{"formula": "BaTiS3", "sg": "P4mm", "xc": "HISS", "calculated band gap [eV]": 0.70, "experimental value": "BaTiS3 (quasi-1D hexagonal, P63cm): band gap = 0.28 eV (optical absorption)"}
{"formula": "SmSb2O4Br", "sg": "P4/mmm, No. 123", "xc": "r2SCAN meta-GGA", "largest spin moment on one atom [μB]": 4.959}
{"formula": "KLi2P", "sg": "R3m, No. 160", "xc": "DFT-LDA", "mean electron effective mass [m_e]": 0.18}
{"formula": "La2PtCuC", "sg": "P4/mmm", "xc": "vdW-DF", "remark": "doubtful: it includes the strain energy of another functional's geometry", "formation energy [eV/atom]": -0.41}
{"formula": "Rh10NiPt", "sg": "I4/mmm, No. 139", "xc": "r2SCAN+rVV10", "net magnetic moment [μB/atom]": 0.20}
{"formula": "Co2CuAl3", "sg": "Cmmm, No. 65", "xc": "HSE06 hybrid DFT", "volume [Å³/atom]": 11.7}
{"formula": "LaBiAl2O6", "sg": "Imm2", "case": "-3% uniaxial strain along [100]", "xc": "r2SCAN meta-GGA", "volume [Å³/atom]": 10.8}
{"formula": "In2Al2PAs3", "sg": "P3m1, No. 156", "case": "+2.4% (10-10) biaxial strain, out-of-plane dimension fixed", "xc": "DFT (PBEsol)", "energy relative to the unstrained cell [meV/atom]": 13.35, "mean in-plane stress, positive in tension [GPa]": 3.425}
{"formula": "Cd3ZnSTe3", "sg": "R3m, No. 160", "xc": "Stillinger-Weber (force field)", "volume [Å³/atom]": 30.1}
{"formula": "YSc2In3S6", "sg": "C2/m, No. 12", "xc": "mTASK", "remark": "doubtful", "mean electron effective mass [m_e]": 0.92}
{"formula": "Co2NbSi2", "sg": "I4/mmm, No. 139", "case": "(100)-plane biaxial strain: +0.8%", "xc": "DFT (PBEsol)", "volume [Å³/atom]": 12.6}
{"formula": "FrAu2CuSe2", "sg": "C2/m, No. 12", "xc": "r2SCAN+D3(BJ)", "remark": "doubtful: it includes the strain energy of another functional's geometry", "formation energy [eV/atom]": -0.45}
{"formula": "TaW2Ru", "sg": "F-43m, No. 216", "xc": "r2SCAN meta-GGA", "phonon-limited resistivity at 300 K [μΩ cm]": 33.5}
{"formula": "BaIr2Cu", "sg": "R3m, No. 160", "case": "(0001)-plane biaxial strain: -2.4%", "xc": "r2SCAN meta-GGA", "remark": "without LO-TO splitting", "highest zone-center phonon frequency [cm-1]": 238}
{"formula": "In2Al3As5", "sg": "I-4m2", "case": "at 4 GPa", "xc": "r2SCAN meta-GGA", "lowest optical phonon at the zone centre (negative if imaginary) [cm⁻¹]": 48.30}
{"formula": "ZrAu2Zn", "sg": "P4/mmm, No. 123", "xc": "DFT-LDA", "remark": "doubtful: it includes the strain energy of another functional's geometry", "formation energy [eV/atom]": -0.46}